{"compound": "GaInNAs", "space_group": "R3m", "system": "at 2 GPa", "method": "r²SCAN+rVV10", "volume per atom [Å^3/atom]": 17.4}
{"compound": "beta-GaN", "method": "revTPSS", "volume per atom [Å^3/atom]": 11.6, "expt.": "GaN (P63mc): volume 11.52 Å³/atom (diffraction)"}
{"compound": "Si₇Ge₄Sn₃", "space_group": "Cm", "system": "ε_biax = +3.6% in the (010) plane", "method": "GFN1-xTB (tight binding)", "volume per atom [Å^3/atom]": 25.6}
{"compound": "33R-SiC", "system": "under uniaxial strain of -1% in the [11̄00] direction", "method": "Tersoff (force field)", "volume per atom [Å^3/atom]": 10.3, "expt.": "unstrained SiC (P3m1): volume 10.35 Å³/atom (diffraction)"}
{"compound": "Ba₂LaAg₃O₆", "space_group": "P4/mmm", "system": "ε_biax = +1.5% in the (110) plane", "method": "SevenNet-0 (machine-learned potential)", "volume per atom [Å^3/atom]": 18.7}
{"compound": "Cd₅S₄Se", "space_group": "I4̄m2", "method": "RPBE", "volume per atom [Å^3/atom]": 28.2}
{"compound": "KMgNiO₆I", "space_group": "P312", "system": "ε_biax = +2.4% in the (0001) plane", "method": "CHGNet 0.3.0+D3(BJ) (machine-learned potential)", "volume per atom [Å^3/atom]": 15.6}
{"compound": "hcp Ir", "system": "ε_biax = -2% in the (0001) plane", "method": "DFT-PBEsol", "volume per atom [Å^3/atom]": 13.8, "expt.": "unstrained Ir (Fm-3m): volume 14.15 Å³/atom (diffraction)"}